Computed values

orthorhombic Ag<sub>4</sub>Cu<sub>3</sub>Al<sub>3</sub> in Amm2, No. 38, at 10 GPa / rev-vdW-DF2 / volume: 14.2 Å³ per atom
gallium nitride (GaN), +3% biaxial strain in the (0001) plane / SevenNet-l3i5 (machine-learned potential) / volume: 12.3 Å³ per atom [lab value: unstrained GaN (P63mc): volume = 11.52 Å³/atom (diffraction)]
cubic MgTi<sub>2</sub>O<sub>4</sub> in Fd-3m, No. 227 / PBE+D2 / computed band gap: 0.00 eV
tetragonal CuBiO<sub>2</sub> in P4mm, No. 99, at 4 GPa / DFT-PBEsol / volume: 13.2 Å³ per atom
orthorhombic MnRu<sub>3</sub> in Pmmm, No. 47 / rSCAN (remark: doubtful) / volume: 13.5 Å³ per atom
B2 CoGa / DFT-PBEsol / density of states within about 0.2 eV of the Fermi level: 0.645 states/eV per atom / mean Fermi velocity: 2.503 10⁵ m/s / largest spin moment on one atom: 0.001 μB
TiBiO3 in R-3 / PBE+D3(BJ) / mean electron mass: 0.49 electron masses
PtNi3Al4 in Cmmm, +3% shear strain between [001] and [010] / DFT-PBEsol / mean distance to the nearest neighbour: 2.479 Å / shortest distance from Al to its first shell of neighbours: 2.460 Å / longest distance from Al to its first shell of neighbours: 3.103 Å
trigonal PtNi<sub>3</sub>Cu<sub>2</sub>Al<sub>4</sub> in P3m1, No. 156, +0.5% biaxial strain in the (10-10) plane / SCAN / computed band gap: 0.00 eV
monoclinic FeCoSn<sub>2</sub> in P2/m, No. 10 / DFT-PBEsol / energy of formation: -0.10 eV per atom
trigonal ordered MoS<sub>0.5</sub>Se<sub>1.5</sub> in P-3m1, No. 164 / DFT-PBE (remark: doubtful: it includes the strain energy of another functional's geometry) / energy of formation: -0.70 eV per atom
hexagonal MgTaHg<sub>6</sub> in P-6m2, No. 187 / DFT (r2SCAN) / density of states within about 0.2 eV of the Fermi level: 0.424 states/eV per atom